Computed values

When A15 Cr3Rh in Pm-3n (+0.5% biaxial strain in the (001) plane) is calculated with HISS, the density of states within about 0.2 eV of the Fermi level is 0.733 states/eV per atom, the energy relative to the unstrained cell is 1.109 meV/atom and the mean in-plane stress, positive in tension is 2.887 GPa.
We ran r²SCAN on IrNi5 in C2/m (+1.6% uniaxial strain along [001]) and found that its density of states within about 0.2 eV of the Fermi level is 1.158 states/eV per atom, its spin polarisation near the Fermi level is -66.19 % and its largest spin moment on one atom is 0.860 μB.
We ran PBEsol+SOC on tetragonal Sc2Rh4TlAl in P4/mmm, no. 123 and found that its density of states within about 0.2 eV of the Fermi level is 0.225 states/eV per atom.
We ran PBEsol on hexagonal TaCo3 in P6_3/mmc, no. 194 and found that its density of states within about 0.2 eV of the Fermi level is 0.925 states/eV per atom, its shear modulus (Hill average) is 138.3 GPa, its Young's modulus (Hill average) is 355.6 GPa, its elastic constant C11 is 464.7 GPa, its elastic constant C12 is 197.2 GPa and its elastic constant C13 is 161.0 GPa.
When tetragonal ordered Ti0.8Zr0.2Fe in P4/mmm, no. 123 (cell parameters taken from Hf4ZrFe5) is calculated with LDA, the density of states within about 0.2 eV of the Fermi level is 0.553 states/eV per atom and the largest spin moment on one atom is 0.000 μB.
When Dy2BiO2 in I4/mmm (at 2.5 GPa) is calculated with PBEsol, the density of states within about 0.2 eV of the Fermi level is 2.845 states/eV per atom, the spin polarisation near the Fermi level is -95.81 % and the largest spin moment on one atom is 4.750 μB.
We ran r²SCAN on hexagonal Mn4SiC2As in P-6m2, no. 187 (remark: not the ground state) and found that its density of states within about 0.2 eV of the Fermi level is 0.466 states/eV per atom, its spin polarisation near the Fermi level is -3.50 % and its largest spin moment on one atom is 2.211 μB.
When unstrained MnAl (τ, P4/mmm) is measured, the ordered moment is 1.94 μB (for Mn). We ran MS1 on cubic MnAl in Pm-3m, no. 221 (+0.8% (001) biaxial strain) and found that its density of states within about 0.2 eV of the Fermi level is 0.575 states/eV per atom, its mean Fermi velocity is 5.091 10⁵ m/s, its spin polarisation near the Fermi level is -30.64 %, its largest spin moment on one atom is 3.134 μB, its energy relative to the unstrained cell is 0.078 meV/atom and its mean in-plane stress, positive in tension is 0.285 GPa.
We ran rev-vdW-DF2 on tetragonal Nb4MoIr3 in I4/mmm, no. 139 and found that its density of states within about 0.2 eV of the Fermi level is 1.052 states/eV per atom.
In experiments on Fe3Ge (P63/mmc), the ordered moment is 2 μB (hexagonal kagome, Mn3Sn type, for Fe). When D019 Fe3Ge is calculated with LDA+SOC, the density of states within about 0.2 eV of the Fermi level is 1.089 states/eV per atom, the largest spin moment on one atom is 1.905 μB and the largest orbital moment on one atom, in size is 0.051 μB.
When tetragonal Mn3FeCo2 in P4/mmm, no. 123 is calculated with PBEsol, the density of states within about 0.2 eV of the Fermi level is 0.963 states/eV per atom, the spin polarisation near the Fermi level is 78.56 %, the largest spin moment on one atom is 2.675 μB, the magnetocrystalline anisotropy (positive for an easy axis) is -0.007 meV/atom, the magnetocrystalline anisotropy per volume (positive for an easy axis) is -0.108 MJ/m³ and the orbital moment of the most magnetic element is 0.015 μB.
We ran HSE06 on CoNi3Sn2 in P-3m1 (-2.4% biaxial strain in the (0001) plane) and found that its density of states within about 0.2 eV of the Fermi level is 0.425 states/eV per atom, its energy relative to the unstrained cell is 20.90 meV/atom and its mean in-plane stress, positive in tension is -10.88 GPa.
When monoclinic ordered Sr0.5Ca0.5As2 in C2/m, no. 12 is calculated with HISS+SOC, the density of states within about 0.2 eV of the Fermi level is 0.228 states/eV per atom.
We ran r²SCAN on monoclinic Pd4AuIn in C2/m, no. 12 and found that its density of states within about 0.2 eV of the Fermi level is 0.419 states/eV per atom.
When rhombohedral PtAuSn6 in R-3, no. 148 is calculated with PBEsol, the density of states within about 0.2 eV of the Fermi level is 0.417 states/eV per atom.
We ran PBEsol on Co2CuAl4 in I4/mmm and found that its density of states within about 0.2 eV of the Fermi level is 0.800 states/eV per atom, its shear modulus (Hill average) is 60.49 GPa, its Young's modulus (Hill average) is 154.3 GPa, its elastic constant C11 is 199.1 GPa, its elastic constant C13 is 85.57 GPa and its elastic constant C33 is 157.9 GPa.